{"formula": "europium(II) carbonate (EuCO₃)", "sg": "R32, No. 155", "xc": "r2SCAN+rVV10", "volume [Å³ per atom]": 14.1}
{"formula": "AgCuF₃", "sg": "C2/c, No. 15", "xc": "DFT (r2SCAN)", "largest atomic moment [μB]": 0.74, "magnetisation [T]": 0.00, "lead of parallel spins over the best other order [meV per magnetic atom]": -27}
{"formula": "CaCu5-type YNi₅", "xc": "DFT (PBE)", "largest atomic moment [μB]": 0.39, "magnetisation [T]": 0.22, "size of the spin polarisation at Fermi level [%]": 43, "lead of parallel spins over the best other order [meV per magnetic atom]": 7}
{"formula": "Rb₂KAu₃P₂", "sg": "R3̄m, No. 166", "xc": "GW (G0W0@r2SCAN)", "theoretical band gap [eV]": 2.08}
{"formula": "Pb2InNbO6", "sg": "R3", "xc": "DFT (r2SCAN)", "volume [Å³ per atom]": 13.9}
{"formula": "rutile manganese dioxide", "experimental value": "density 5.026 g/cm³ (rutile)", "xc": "r2SCAN+U", "density [g/cm³]": 5.21}
{"formula": "KCuAu2S2", "sg": "P2/c", "xc": "DFT (r2SCAN)", "theoretical band gap [eV]": 1.43}
{"formula": "AcAlCl₆", "sg": "C2, No. 5", "xc": "DFT (r2SCAN)", "electronic permittivity by r2SCAN": 2.75}
{"formula": "delafossite silver nickelate", "sg": "R3̄m, No. 166", "experimental value": "volume 11.45 Å³/atom (diffraction)", "xc": "r2SCAN+U", "volume [Å³ per atom]": 11.5}
{"formula": "K₂MnPdCl₆", "sg": "P2₁/c, No. 14", "case": "transition: Néel", "xc": "PBE force theorem", "Curie-Weiss temperature by the force theorem [K]": -307, "magnon bandwidth by the force theorem [meV]": 351, "magnon speed by the force theorem [km/s]": 32.6}
{"formula": "MnThI6", "sg": "R-3", "xc": "r2SCAN+U", "energy of formation [eV per atom]": -1.18}
{"formula": "RaBaPo₂", "sg": "Amm2, No. 38", "xc": "DFT (r2SCAN)", "density [g/cm³]": 7.11, "energy above competing phases [meV/atom]": 109, "cohesive energy [eV/atom]": 3.68}
{"formula": "Ra2NbMoO6", "sg": "Fm-3m", "xc": "hybrid DFT (HSE06)", "density [g/cm³]": 8.68}
{"formula": "Co₂CrBr₆", "sg": "Pnnm, No. 58", "xc": "r2SCAN+U+rVV10", "largest altermagnetic splitting [eV]": 0.33, "mean altermagnetic splitting [eV]": 0.108, "lead of the best altermagnetic order over the best other [meV per magnetic atom]": 10.8}
{"formula": "TlScAlF7", "sg": "Pm", "case": "no spin", "xc": "r2SCAN+rVV10", "theoretical least direct gap [eV]": 4.96}
{"formula": "KMnCrTe₂", "sg": "I4̄m2, No. 119", "xc": "r2SCAN+rVV10", "energy of formation [eV per atom]": -0.72}